Computed values

We ran PBEsol+D3(BJ) on cubic zinc sulfide and found that its volume is 19 Å³ per atom. In experiments on ZnS (F-43m), the volume is 20.51 Å³/atom (diffraction).
We ran LDA on β1-trinickel silicide and found that its volume is 10 Å³ per atom.
When monoclinic AlIn$_3$N$_6$Sc$_2$ (space group Cm, no. 8) is calculated with GGA-PBEsol, the volume is 14 Å³ per atom.
We ran GGA-PBEsol on cubic KNaSe (space group F$\bar{4}$3m, no. 216) and found that its volume is 32 Å³ per atom. When KNaSe (Pnma) is measured, the volume is 28.00 Å³/atom (diffraction).
We ran MACE-MPA-0+D3(BJ) (machine-learned potential) on cubic calcium magnesium silicide (CaMgSi) (space group F$\bar{4}$3m, no. 216) and found that its volume is 24 Å³ per atom. When CaMgSi (Pnma) is measured, the volume is 22.68 Å³/atom (100 K, diffraction).
We ran vdW-DF-cx on tetragonal Cu$_4$TiW$_3$ (space group I4mm, no. 107) and found that its volume is 14 Å³ per atom.
When orthorhombic MgSeTe$_2$Zn$_2$ (space group Imm2, no. 44) is calculated with GGA-PBEsol, the volume is 27 Å³ per atom.
When B20-type manganese monogermanide is calculated with GGA-PBEsol, the volume is 13 Å³ per atom.
We ran RPBE+D3+U on rhombohedral zinc chloride (ZnCl$_2$) (space group R$\bar{3}$m, no. 166) and found that its volume is 21 Å³ per atom. In the lab, ZnCl2 (P21/c) shows a volume of 25.33 Å³/atom (diffraction).
When L10 NiCu (space group P4/mmm) is calculated with GGA-PBE, the volume is 11 Å³ per atom.
We ran GGA-PBE on monoclinic LaLu$_5$O$_{12}$Sc$_2$ (space group Cm, no. 8) and found that its volume is 14 Å³ per atom.
When InGa2AlP4 (space group Amm2) is calculated with GFN1-xTB (tight binding), the volume is 23 Å³ per atom.
When monoclinic ordered In$_{0.25}$Ga$_{0.75}$As (space group Cm, no. 8) is calculated with GFN1-xTB (tight binding), the volume is 24 Å³ per atom.
We ran r²SCAN on monoclinic Al$_4$As$_5$Ga$_2$In$_2$N$_3$ (space group Pm, no. 6) and found that its volume is 19 Å³ per atom.
When trigonal In$_2$NP (space group P3m1, no. 156) is calculated with GGA-PBE, the volume is 21 Å³ per atom.
When orthorhombic Si$_4$VZr (space group F222, no. 22) is calculated with r²SCAN, the volume is 15 Å³ per atom.
When monoclinic C$_6$PbSi$_5$ (space group Cm, no. 8) is calculated with LDA, the volume is 11 Å³ per atom.
We ran MACE-MPA-0 (machine-learned potential) on pyrite cobalt disulfide and found that its volume is 14 Å³ per atom. Experimentally, CoS2 (Pa-3) has a volume of 14.16 Å³/atom (295 K, diffraction).
When cubic Bi$_5$Si$_3$ (space group Pm$\bar{3}$m, no. 221) is calculated with GGA-PBEsol, the volume is 27 Å³ per atom.
When trigonal CSi$_3$ (space group P3m1, no. 156) is calculated with GGA-PBEsol, the volume is 14 Å³ per atom.
We ran GGA-PBEsol on trigonal ordered Sn$_{1.5}$Ge$_{0.5}$C (space group P3m1, no. 156) and found that its volume is 20 Å³ per atom.
We ran MACE-MPA-0 (machine-learned potential) on Ag7AuZn8 (space group Pm-3m) and found that its volume is 16 Å³ per atom.
When BaSiGe (space group I41md) is calculated with GGA-PBEsol, the volume is 26 Å³ per atom.
We ran PBE+D3(BJ) on ZnCdSe2 (space group P-4m2) and found that its volume is 25 Å³ per atom.
When Cs2HgO2 (space group I4/mmm) is calculated with CHGNet 0.3.0+D3(BJ) (machine-learned potential), the volume is 28 Å³ per atom. In the lab, it shows a volume of 27.46 Å³/atom (diffraction).
When tetragonal Ga$_2$InSb$_3$ (space group I$\bar{4}$m2, no. 119) is calculated with r²SCAN, the volume is 31 Å³ per atom.
When Ti3Mo2WSe12 (space group P-62m) is calculated with PBE+D3(BJ), the volume is 20 Å³ per atom.
We ran GGA-PBEsol on CdHgTe2 (space group P-4m2) and found that its volume is 35 Å³ per atom.
When monoclinic CoHfNiSi$_2$ (space group C2/m, no. 12) is calculated with r²SCAN, the volume is 13 Å³ per atom.
When orthorhombic As$_2$In$_4$PSb (space group Pmm2, no. 25) is calculated with PBE+D3(BJ), the volume is 30 Å³ per atom.
When orthorhombic AlCuTi$_2$ (space group Pmmm, no. 47) is calculated with r²SCAN, the volume is 15 Å³ per atom.
We ran GGA-PBEsol on cubic NbO$_6$Sr$_2$Ti (space group Fm$\bar{3}$m, no. 225) and found that its volume is 12 Å³ per atom.